First-principles data

Formula & Space group & Case & Functional & Remark & Result & measured \\
\hline
AgZn2AlTe4 & I-42m & against: ZnTe & G₀W₀@r²SCAN & - & calculated G₀W₀ quasiparticle band gap 2.31 eV & - \\
La₃AlO₆ & Cmc2₁, no. 36 & ion: O, by: vacancy, directions: 3 & a learned potential (on structures that it relaxed and DFT didn't) & - & ML-potential V_O diffusion barrier E_mig for transport in all three directions 1.89 eV & - \\
SrBiO₃ & P2₁/c, no. 14 & neutral Bi monovacancy, Bi-rich regime & DFT-r2SCAN & - & defect formation enthalpy ΔHf 3.98 eV & - \\
Pt₆Cu₅As & Immm, no. 71 & - & DFT-r2SCAN & - & magnetic moment per atom 0.00 μB/atom & - \\
La2Mn6Rh7TiO24 & P1 & - & DFT-HSE06 & - & calculated band-gap energy 1.27 eV & - \\
AgZnInTe₃ & Cm, no. 8 & (100) slab & DFT-r2SCAN & may be polar & γ_surf 0.36 J/m² & - \\
Mg₄VO₅ & I4/m, no. 87 & - & r²SCAN+rVV10 & - & atomic volume 9.4 Å^3/atom & - \\
Au₈(AsO₄)₇(PO₄) & C2, no. 5 & - & DFT-HSE06 & - & ρ 5.77 g/cc & - \\
Sr2Nb5O9 & P4/mmm & - & DFT-PBEsol & - & modulus of rigidity 105 GPa; modulus of elasticity in tension 268 GPa & - \\
GeMo31S64 & P-6m2 & - & r²SCAN+rVV10 & - & max. atomic moment 0.27 μ_B; saturation magnetic polarisation Js 0.00 T; energy advantage of parallel spin alignment over the best alternative arrangement -5 meV per magnetic atom & - \\
LaSeS & P2₁/c, no. 14 & - & r²SCAN+rVV10 & - & bulk elastic modulus 73 GPa & - \\
Pb₈Zr₅Ti₃O₂₄ & Pm, no. 6 & N incorporated on the O sublattice & the study of a defect (r²SCAN, along one configuration coordinate) & - & total Huang-Rhys (HR) factor of the defect centre 21.1; width of the acceptor-related luminescence band at room temperature 0.603 eV & - \\
Ni2Te4Br & R-3m & orbitals: Br Ni Te & r²SCAN+rVV10 & - & ionisation energy of a free-standing layer 4.60 eV; vacuum level offset ΔE_vac between the two sides of an isolated layer 0.00 eV; calculated Eg(monolayer) − Eg(bulk) 0.00 eV; areal magnetization of an isolated monolayer 0 μB per nm²; E_exfol 33.6 meV/Å^2 & - \\
HfNiSi & Pnma & - & DFT-r2SCAN & - & ρ 10.18 g/cc; energy relative to the most stable decomposition products -44 meV/atom; cohesive energy (E_coh) 6.14 eV per atom; Fermi-level density of states 0.12 per eV per atom & - \\
Li₃Al₂CrO₆ & C2/m, no. 12 & (131) slab & DFT-r2SCAN & - & energy change upon H₂O adsorption on a metal or metalloid ion -0.88 eV; energy change upon CO adsorption on a metal or metalloid ion -0.73 eV; adsorption energy difference (CO minus H₂O) at a metal or metalloid cation site 0.15 eV & - \\
Ta₃S₂ & Aem2, no. 39 & - & DFT-r2SCAN & - & modulus of rigidity 76 GPa; modulus of elasticity in tension 191 GPa & - \\
Pr₂W₃O₁₂ & C2/c, no. 15 & - & DFT-r2SCAN & 4f moments left out & magnetic moment per atom 0.00 μB/atom & - \\
ordered CaSe₀.₅S₀.₅ & R3̄m, no. 166 & - & r²SCAN+rVV10 & - & magnetic moment per atom 0.00 μB/atom & - \\
ordered Hg₀.₂₅Zn₀.₇₅S & Pmn2₁, no. 31 & - & DFT-r2SCAN & - & ΔEf -0.78 eV per atom & - \\
Be₈GaSn₇As₁₆ & I4̄, no. 82 & - & r²SCANh & - & ΔEf -0.26 eV per atom & - \\
Ga₂GeSe & I4̄2d, no. 122 & - & derived from HSE06, and from the study of doping limits (r²SCAN, against HSE06's band edges) & - & doping-limit window width 0.82 eV & - \\
Mg32CrPt16Sn15 & Fmm2 & - & DFT-r2SCAN & - & magnetic moment per atom 0.07 μB/atom & - \\
RhSi₂O(PO₄)₃ & P321, no. 150 & - & DFT-r2SCAN & - & calculated smallest direct gap 2.70 eV & - \\
β-TiCu₄ & - & - & DFT-r2SCAN & - & ΔEf -0.09 eV per atom & formation enthalpy -27.65 kJ/mol, or -0.05731 eV/atom (calorimetry) \\